Calculated properties

compound, symmetry, functional, remark, result, measured
K₂BiNbO₆, P23, HSE, -, "calculated smallest direct band-gap energy Eg,dir 3.39 eV; calculated E_gap with SO coupling 3.43 eV", -
KInTe2, I4/mcm, r²SCANh, -, "calculated smallest direct band-gap energy Eg,dir 2.12 eV; calculated E_gap with SO coupling 1.73 eV; ρ_calc 4.84 g/cm3; decomposition energy (negative if stable) -76 meV atom⁻¹", -
calcite-type InBO₃, -, HSE, -, "calculated smallest direct band-gap energy Eg,dir 5.28 eV", -
La₂ZnGeO₂, P6₃/mmc, HSE, -, "calculated smallest direct band-gap energy Eg,dir 0.68 eV", -
MgSnAs₂, Pna2₁, HSE, -, "calculated smallest direct band-gap energy Eg,dir 1.38 eV", -
MgHgZn₂Te₄, I4̄, r²SCAN+rVV10, -, "calculated smallest direct band-gap energy Eg,dir 1.34 eV", -
Ba₂BiInSe₅, Pnma, HSE, -, "calculated smallest direct band-gap energy Eg,dir 2.41 eV; calculated E_gap with SO coupling 2.06 eV", Ba2BiInSe5 (Cmc21): band gap 1.4 eV
Ti₂(CN₂)N₂, Immm, r²SCAN, -, "calculated smallest direct band-gap energy Eg,dir 0.97 eV", -
Li3CuGa2Al2Ge8N16, P1, HSE, -, "calculated smallest direct band-gap energy Eg,dir 2.75 eV; calculated E_gap with SO coupling 2.74 eV", -
Li₃Ta₈Os₃Ir₅Sn₅Ge₃, Pmm2, r²SCAN, -, "calculated smallest direct band-gap energy Eg,dir 1.15 eV", -
CuGaAlO₃(OH), Pmn2₁, HSE, -, "calculated smallest direct band-gap energy Eg,dir 3.60 eV", -
Ba₂Sr₆LaAsS₈, P4₂/mnm, HSE, -, "calculated smallest direct band-gap energy Eg,dir 1.57 eV; calculated E_gap with SO coupling 1.49 eV", -
Bi₂(SO₄)₃, C2/c, HSE, -, "calculated smallest direct band-gap energy Eg,dir 6.05 eV; calculated E_gap with SO coupling 4.87 eV", -
Zn6SbIO12, R-3, HSE, -, "calculated smallest direct band-gap energy Eg,dir 3.32 eV; calculated E_gap with SO coupling 3.19 eV", -
Sr₂HfO₄, P4₂/ncm, HSE, -, "calculated smallest direct band-gap energy Eg,dir 5.49 eV", -
TeSeO₄, Ima2, r²SCAN+rVV10, -, "calculated smallest direct band-gap energy Eg,dir 3.45 eV", -
Sr₃Sc₂O₅F₂, I4/mmm, HSE, -, "calculated smallest direct band-gap energy Eg,dir 5.52 eV; calculated E_gap with SO coupling 5.29 eV; ρ_calc 4.46 g/cm3; decomposition energy (negative if stable) 33 meV atom⁻¹", -
DyYGaAlO₆, P1̄, HSE, 4f levels left out, "calculated smallest direct band-gap energy Eg,dir 6.88 eV; calculated E_gap with SO coupling 6.86 eV", -
In₂ThI₆, P2₁/c, HSE, -, "calculated smallest direct band-gap energy Eg,dir 3.03 eV; calculated E_gap with SO coupling 2.83 eV", -
Sr₃TeS₂, P3̄m1, HSE, -, "calculated smallest direct band-gap energy Eg,dir 2.98 eV; calculated E_gap with SO coupling 2.06 eV", -
K2VTe3O12, R-3m, HSE, -, "calculated smallest direct band-gap energy Eg,dir 2.60 eV", -
Mn₃In₃TiSbO₁₂, P1, r²SCAN+U, -, "calculated smallest direct band-gap energy Eg,dir 1.50 eV; calculated E_gap with SO coupling 1.48 eV", -
Co₄SnS₈, F4̄3m, HSE, -, "calculated smallest direct band-gap energy Eg,dir 1.44 eV; calculated E_gap with SO coupling 1.40 eV", -
half-Heusler ThPtSn, -, HSE, -, "calculated smallest direct band-gap energy Eg,dir 1.24 eV; calculated E_gap with SO coupling 0.97 eV", -
YBi3S6, R-3m, HSE, -, "calculated smallest direct band-gap energy Eg,dir 1.98 eV", -
TiS₂, P3̄m1, r²SCAN, -, "calculated smallest direct band-gap energy Eg,dir 0.64 eV", -
CsSi₃BP₄, P2₁/m, HSE, -, "calculated smallest direct band-gap energy Eg,dir 0.38 eV; calculated E_gap with SO coupling 0.35 eV", -
delafossite-type NdCuO₂, -, HSE, 4f levels left out, "calculated smallest direct band-gap energy Eg,dir 3.86 eV", optical gap 3.14 eV (powder)
Li4Ta7PoO22, R-3, r²SCANh, -, "calculated smallest direct band-gap energy Eg,dir 1.84 eV; calculated E_gap with SO coupling 1.62 eV; ρ_calc 7.44 g/cm3; decomposition energy (negative if stable) 50 meV atom⁻¹", -
SrAl₂Te₄, I422, HSE, -, "calculated smallest direct band-gap energy Eg,dir 2.32 eV; calculated E_gap with SO coupling 1.93 eV", -
K15Ga15O28(NH2)F3, P1, HSE, -, "calculated smallest direct band-gap energy Eg,dir 4.29 eV; calculated E_gap with SO coupling 4.29 eV; ρ_calc 3.61 g/cm3; decomposition energy (negative if stable) 28 meV atom⁻¹", -
Ba₂MgMoO₆, Fm3̄m, HSE, -, "calculated smallest direct band-gap energy Eg,dir 3.51 eV", "band gap 2.7 eV (powder, diffuse reflectance)"